In experiments on GaN (P63mc), the shear modulus is 121 GPa (hexagonal, Voigt average of measured single-crystal stiffnesses), the Young's modulus is 308 GPa (single crystal), the C11 is 390 GPa (wurtzite), the C12 is 145 GPa (wurtzite, single crystal, bulk), the C13 is 106 GPa (single crystal, 300 K) and the C33 is 398 GPa (single crystal, 300 K).
Task: estimate the MACE-MPA-0+D3(BJ) (machine-learned potential) result for wurtzite GaN.
Answer: polycrystalline shear modulus in the Voigt-Reuss-Hill approximation 100.3 GPa, modulus of elasticity (Hill average) 249.4 GPa, second-order elastic constant C11 313.6 GPa, second-order elastic constant C12 112.4 GPa, second-order elastic constant C13 62.51 GPa and second-order elastic constant C33 357.9 GPa